DFT results

MoCr$_2$ (space group #227); r²SCAN+rVV10; bulk modulus: 279 GPa
BiScSe$_3$ (space group #11); r²SCAN+rVV10; density: 5.95 g/cm³; energy above competing phases: 35 meV/atom; cohesive energy: 4.15 eV/atom
Zr3GeO8 (space group I-42m); r2SCAN; volume: 11.0 Å³ per atom [experimental value: volume 10.91 Å³/atom (diffraction)]
(1 0 1) chalcopyrite CuInTe$_2$ surface; r2SCAN; surface energy: 0.40 J/m²
PbZrO$_4$ (space group #88); r²SCAN+rVV10; net magnetic moment: 0.00 μB per atom
AgZn$_2$BO$_4$ (space group #121); r2SCAN; lattice thermal conductivity along a at 300 K by the Boltzmann equation in r2SCAN: 7.32 W/(m K); lattice thermal conductivity along b at 300 K by the Boltzmann equation in r2SCAN: 7.32 W/(m K); lattice thermal conductivity along c at 300 K by the Boltzmann equation in r2SCAN: 5.32 W/(m K); free path beyond which half of the heat is carried at 300 K by the Boltzmann equation in r2SCAN: 42.4 nm; mean lattice thermal conductivity with one isotope of each element at 300 K by the Boltzmann equation in r2SCAN: 6.82 W/(m K); share of the heat-carrying phonons' scattering that is by four-phonon collisions at 300 K by the Boltzmann equation in r2SCAN: 12.9 %
Ti$_2$MoIr (space group #225); r2SCAN; formation energy: -0.68 eV per atom
(01-11) Ti$_3$NbAl$_2$ surface (space group #164); r²SCAN+rVV10; surface energy: 2.52 J/m²
NASICON-type MnTi$_4$(PO$_4$)$_6$; r²SCAN+U; density: 3.04 g/cm³; energy above competing phases: -13 meV/atom [experimental value: density 3.083 g/cm³ (single crystal, calculated from X-ray cell, X-ray diffraction)]
α-B (space group #166), temperature: 300; HSE06; lattice thermal conductivity along c at 300 K by the Boltzmann equation in HSE06: 195.85 W/(m K) [experimental value: B (β, R-3m): thermal conductivity 27.6 W/(m K) (300 K)]
Ti$_2$AlC MAX phase (space group #194); r²SCAN, from the optical spectrum; plasma energy of the free electrons: 3.96 eV
Y$_4$Zr$_3$O$_{12}$ (space group #2); r2SCAN; lattice thermal conductivity in its best direction at 600 K by the Boltzmann equation in r2SCAN: 3.95 W/(m K)